First-principles data

compound & symmetry & system & functional & remark & highest zone-center phonon frequency [cm-1] & measured \\
\hline
Zn2Ag2Al & I4/mmm & - & PET-MAD-S 1.6 (machine-learned potential) & without LO-TO splitting & 237 & - \\
W3MoSe8 & P-6m2 & +2.4% biaxial strain in the (0001) plane & GFN1-xTB (tight binding) & doubtful: it relaxed to a cell whose proportions differ from the given one's by over 8%; without LO-TO splitting & 299 & - \\
InAlAsBi & P2221 & - & DFT (PBEsol) & without LO-TO splitting & 315 & - \\
η-Ti3N2 & R-3m & at 10 GPa & DFT (PBEsol) & without LO-TO splitting & 593 & - \\
tetragonal double perovskite Sr2CdWO6 & I4/m & at 6 GPa & DFT (PBEsol) & without LO-TO splitting & 853 & Sr2CdWO6 (P21/c) at ambient pressure: highest zone-centre phonon 824 cm⁻¹ (powder, Raman) \\
SrLa2TiO6 & R-3 & - & DFT (PBEsol) & without LO-TO splitting & 656 & - \\
magnesium metasilicate & Ibam & +3.38% shear strain between [001] and [010] & r2SCAN meta-GGA & without LO-TO splitting & 1123 & unstrained MgSiO3 (R-3): highest zone-centre phonon 802 cm⁻¹ (powder, 293 K, Raman spectroscopy) \\
Sc2AlN3 & I4/mmm & +1.5% uniaxial strain along [001] & r2SCAN meta-GGA & without LO-TO splitting & 717 & - \\